- ScCu4Ga in Cmmm: PET-OMAD-S (machine-learned potential) V/N 13.9 Å^3/atom
- NbB2 in P63/mmc: HSE06 theoretical E_g 0.00 eV; vs lab value: NbB2 (P6/mmm): band gap = 0 eV (a metal, no gap)
- Ag₂ZnSiS₄ in #31, under biaxial strain of +2% in the (001) plane: B1WC theoretical E_g^dir 2.396 eV; vs lab value: unstrained Ag2ZnSiS4 (monoclinic, Pc): band gap = 3.28 eV (direct)
- LaY₃Pd₄O₁₀ in #6, under biaxial strain of +1.2% in the (001) plane: PBEsol (remark: without LO-TO splitting) highest Γ-point phonon frequency 593 cm-1
- Li₄SrAs₂ in #166: MN15-L theoretical E_g 1.12 eV
- Cd2PtO4 in Pbam: r2SCAN (remark: without LO-TO splitting) highest Γ-point phonon frequency 598 cm-1
- BeZn2CdS4 in P-42m: MACE-MPA-0 (machine-learned potential) V/N 19.9 Å^3/atom
- BaPtZn₂Si in #107: HSE06 (remark: without LO-TO splitting) highest Γ-point phonon frequency 304 cm-1
- WMoSi2 in P-6m2: r2SCAN ρ_0λ within the basal plane 19.01 10⁻¹⁶ Ω m², bulk resistivity × MFP, c direction 15.41 10⁻¹⁶ Ω m²
- K₂Cd₂F₄BrCl in #107: r2SCAN enthalpy of formation -2.34 eV/atom
- Mg3CdS4 in Cmmm: EV93 theoretical E_g^dir 2.142 eV
- CdNbPd2 in P4/mmm: HSE06 theoretical E_g 0.00 eV
- AgBiO2 in C2/m: HSE06 average of the 2 shortest interatomic distances from the Ag site 2.064 angstrom
- ordered K₀.₅Rb₁.₅GeAs₂ in #8: PET-MAD-S 1.6 (machine-learned potential) enthalpy of formation -0.52 eV/atom
- aluminium vanadate in #13: rev-vdW-DF2+U conduction-band effective mass 2.25 m_0
- Pt₂CdCu in #99: PET-OMAD-S (machine-learned potential) K_0 168 GPa